First-principles data

Formula; Symmetry; System; expt.; Theory; Calculated minimum vertical band gap [eV]
Sc2In3AlN6; Pm, #6; under uniaxial strain of -1% in the [100] direction; -; hybrid DFT (HSE06); 2.925
h-BN; -; [11-20], [1-100] shear strain component = +3.38%; BN (hexagonal (layered), P63/mmc): smallest direct gap = 6.42 eV (film, 300 K, photocurrent excitation spectroscopy); GW (G0W0@PBE); 5.095
MgZn3O4; P3m1; -; MgZn3O4 (alloy, P63mc): band gap = 3.83 eV (film, optical absorption); DFT-PBEsol; 1.143
Cs3ZnBr5; I4/mcm, #140; -; -; hybrid DFT (HSE06); 5.003
KLiNb2O6; R3, #146; -; -; mBJ; 3.421
Au4ZrS4; I-42m, #121; using the Au4TiS4 cell parameters; -; DFT-PBEsol; 0.457
Ga2AlN3; P3m1, #156; (0001)-plane biaxial strain: +1.5%, cell clamped out of plane; Ga2AlN3 (alloy, P63mc): band gap = 4.09 eV (film, photoluminescence peak); HSE06@PBE; 3.502
WMoO6; P4cc; at 5 GPa; -; DFT-PBEsol; 0.938
TiWO5; I4mm, #107; -; -; DFT-PBEsol; 0.687
GeO; -; two-dimensional crystal, using the NiO cell parameters; -; DFT (LDA); 1.757
Ge3Si3N8; Pm, #6; under uniaxial strain of -3% in the [001] direction; -; PBE0@PBE; 5.740
rock-salt CdS; Fm-3m; -; CdS (P63mc): band gap = 2.42 eV (bulk); DFT-PBEsol; 1.451